Computed values

CdY₂F₈ (space group P2₁/c) by r²SCAN => density 5.05 g/cm³, energy above competing phases 34 meV/atom, cohesive energy 5.39 eV/atom
AuSc15O16(SeO3)8 (space group P1) by r²SCAN => volume 14 Å³ per atom
CuB2C8N8 (space group C2/m) by r²SCAN+rVV10 => shear modulus 9 GPa, Young's modulus 23 GPa
ZrSm₂PbO₇ (space group P4₁22) by HSE (remark: 4f levels left out) => theoretical least direct gap 3.36 eV
Ni₂Fe₅Nb₄Si (space group C2/m), (100) slab by r²SCAN => surface energy 2.7 J/m²
Pt5Si3 (space group Pbam) by r²SCAN => energy of formation -0.5 eV per atom
Cs3Bi2Ta3O12 (space group R-3m) by r²SCAN => energy of formation -2.4 eV per atom
Ga₂Mo₆Ge₇ (space group R-3) by r²SCAN => density 7.93 g/cm³, cohesive energy 4.38 eV/atom, states at Fermi level 0.373 per eV per atom
Y₂BaTe₄ (space group I-42d), (211) slab by r²SCAN+rVV10 => surface energy 0.6 J/m²
CdZn3O4 (space group P21) by r²SCAN => theoretical band gap 0.8 eV [experiment: CdZn3O4 (alloy, P63mc): band gap 2.46 eV (film, near-band-edge luminescence)]
Ir₃RhSi₂ (space group P2₁/m), (013) slab by r²SCAN => surface energy 2.2 J/m²
RuTiCuO₆ (space group Cmmm) by r²SCAN => density 5.57 g/cm³, energy above competing phases 43 meV/atom, cohesive energy 5.20 eV/atom, states at Fermi level 0.25 per eV per atom
Fe₃Mn₂GeSi₂ (space group Cmcm), (010) slab by r²SCAN => surface energy 1.8 J/m²
Hf₅N₆ (space group C2/m), He in an interstitial position (Heᵢ) by r²SCAN => binding energy of one added He atom -0.72 eV, volume that one added He atom takes up 1.8 Å³, change of the cell's net moment with one He atom added 0.00 μB
EuAl35ON35 (space group P3m1) by PBE0 (remark: the magnetic order is undecided) => largest atomic moment 6.52 μB, magnetisation 0.11 T
InSb₂Se₃S₃ (space group P2/m) by r²SCAN+rVV10 => density 5.15 g/cm³, energy above competing phases 80 meV/atom, cohesive energy 3.15 eV/atom, states at Fermi level 0.28 per eV per atom
HfSb₂O₅ (space group Pbcn), (111) slab by r²SCAN => surface energy 0.4 J/m²
Th3HfO8 (space group Pm-3m) by r²SCAN+rVV10 => energy of formation -4.0 eV per atom
MoBi₆O₉Cl₆ (space group C2/m) by HSE => theoretical least direct gap 3.37 eV, theoretical band gap with spin-orbit coupling 3.15 eV
Zn₅Sr (space group P6/mmm) by r²SCAN => density 6.31 g/cm³, energy above competing phases 27 meV/atom, cohesive energy 1.76 eV/atom, states at Fermi level 0.33 per eV per atom
CdAc₃NaO₆ (space group R3m) by r²SCAN => energy of formation -2.8 eV per atom
BiY₃O₆ (space group Ia-3) by GGA-PBEsol => bulk modulus 142 GPa
scandium tungstate (space group P2₁3) by HSE => theoretical least direct gap 5.92 eV
MoWZr (space group Imma), (011) slab by r²SCAN => surface energy 3.0 J/m²
Ru₇Ba₈O₂₄ (space group R-3m) by r²SCAN => net moment 0.0 μB per atom
Al₄HgMg₉Se₁₆ (space group P-3m1) by HSE => theoretical band gap with spin-orbit coupling 0.88 eV
Li31CmPO8Cl15 (space group P4mm) by HSE => theoretical band gap 2.9 eV
NiBaO₂ (space group Cmcm) by r²SCAN => density 6.04 g/cm³, energy above competing phases -80 meV/atom, cohesive energy 5.16 eV/atom
Mg₉Sb₂AsN₃ (space group Cmmm) by a search for surface states (r²SCAN+rVV10) (remark: may differ on a face or cut of like energy) => theoretical part of the gap that surface states fill 0.18 eV, theoretical reach of filled surface states into the gap 0.00 eV, theoretical reach of empty surface states into the gap 0.18 eV
SrCaYRuO6 (space group Pc) by r²SCAN => net moment 0.0 μB per atom
Al₁₀Cu₁₀Te₃S₁₇ (space group Pm) by SCAN => net moment 0.0 μB per atom
Al₃IrTa₂ (space group P4/mmm) by r²SCAN => root-mean-square Fermi velocity 6.19 10⁵ m/s, plasma frequency along a 4.17 eV, plasma frequency along b 4.17 eV, plasma frequency along c 4.82 eV